With mBJ, we obtain for B₆As₅Sb [Pm, no. 6] a directionally averaged hole effective mass (harmonic mean) of 0.271 m_0 and a median optical transition energy of 5.869 eV.
With r2SCAN, we obtain for NbZr₂Sb [Ama2, no. 40] a V/N of 21 Å³ per atom.
Calculations on K₄Cd₄As₂BiSb [I4mm, no. 107] (-3.6% (110) biaxial strain, out-of-plane dimension fixed) with HSE06 yield a mean nearest-neighbour (NN) spacing of 3.026 angstrom, a shortest center-to-vertex distance in the K coordination polyhedron of 3.395 angstrom and a maximum first-shell K–neighbour separation r_max of 3.768 angstrom.
Calculations on Mg2Cd5S5Se2 [Cm] with HSE06 yield a theoretical band gap of 2.2 eV.
Calculations on ZnHfNbC [P2/m] with PBEsol yield a density of electronic states g(E) within roughly 0.2 eV on either side of the Fermi level of 0.571 states/eV per atom.
Calculations on Pu2C3-type yttrium sesquicarbide (under uniaxial strain of -3% in the [110] direction, other dimensions fixed) with PBEsol yield a theoretical band gap of 0.0 eV. When unstrained Y2C3 (I-43d) is measured, the band gap is 0 eV (a metal, no gap).
Calculations on Co₃FeV₂ [C2, no. 5] ((001) biaxial strain, ε = +4.5%) with MS-B86bl (remark: doubtful) yield a density of electronic states g(E) within roughly 0.2 eV on either side of the Fermi level of 1.034 states/eV per atom, a spin polarisation near the Fermi level of -31.45 % and a maximum local spin moment of 2.378 Bohr magnetons.
With optPBE-vdW, we obtain for PtAu8 [I4/mmm] a V/N of 18 Å³ per atom.
With r2SCAN, we obtain for NiFe3O6 [Cmmm] (remark: not the ground state; doubtful) a V/N of 9 Å³ per atom.
Calculations on Ti2SSe3 [Pmm2] with TM yield a density of electronic states g(E) within roughly 0.4 eV on either side of the Fermi level of 0.487 states/eV per atom.
Calculations on Zr4Ti2MoBi [Amm2] with r2SCAN+SOC yield a theoretical band gap of 0.0 eV.
Calculations on CaCoNiGe2 [I-4m2] (-3% biaxial strain in the (001) plane) with PET-OMat-S (machine-learned potential) yield a V/N of 16 Å³ per atom.